Simulation summary

HSE06@PBE predicts that MgZnO2 (R3m, #160) (+3% biaxial strain in the (0001) plane) has a theoretical lowest direct band-gap energy E_dir of 3.214 eV. In experiments on MgZnO2 (alloy, P63mc), the band gap is 4.5 eV (film).
PBE+D3(BJ) gives WS2 (P6_3/mmc, #194) (+1.2% biaxial strain in the (0001) plane) a theoretical lowest direct band-gap energy E_dir of 1.675 eV. In experiments on unstrained WS2 (P63/mmc), the smallest direct gap is 2.0 eV (300 K, A exciton transition energy, exciton binding not added).
PBE0@PBE predicts that andalusite (Al2SiO5) has a theoretical lowest direct band-gap energy E_dir of 7.612 eV. Experimentally, it has a band gap of 9.2 eV (andalusite, 300 K, normal-incidence specular reflectance).
GFN1-xTB (tight binding) predicts that MoWSe4 (P-3m1) (-1.2% uniaxial strain along [11-20]) has a theoretical lowest direct band-gap energy E_dir of 1.275 eV. Experiment gives unstrained MoWSe4 (alloy, P63/mmc) a smallest direct gap of 1.56 eV (optical absorption at room temperature).
PBE0@PBE predicts that an ultrathin sheet of MgCl2 has a theoretical lowest direct band-gap energy E_dir of 8.245 eV.
HSE06@PBE predicts that KAg2AsO4 (I-42m, #121) has a theoretical lowest direct band-gap energy E_dir of 2.632 eV.
HSE06@PBE gives Cd2ZnS3 (C2, #5) (+2% biaxial strain in the (001) plane, other dimensions held) a theoretical lowest direct band-gap energy E_dir of 2.198 eV.
DFT (PBEsol) predicts that W2MoO9 (Cmmm, #65) has a theoretical lowest direct band-gap energy E_dir of 0.920 eV.
HSE06@PBE gives InAlO3 (P6_3/mmc, #194) (-0.5% biaxial strain in the (0001) plane) a theoretical lowest direct band-gap energy E_dir of 4.381 eV.
DFT (PBEsol) gives B3AsSb2 (I-4m2, #119) a theoretical lowest direct band-gap energy E_dir of 0.674 eV.
hybrid DFT (HSE06) predicts that GaIn2N3 (P3m1, #156) has a theoretical lowest direct band-gap energy E_dir of 0.966 eV.
HSE06@PBE predicts that rutile SnO2 (+0.8% biaxial strain in the (001) plane) has a theoretical lowest direct band-gap energy E_dir of 2.640 eV. As measured, SnO2 (P42/mnm) has a band gap of 3.6 eV (n-type).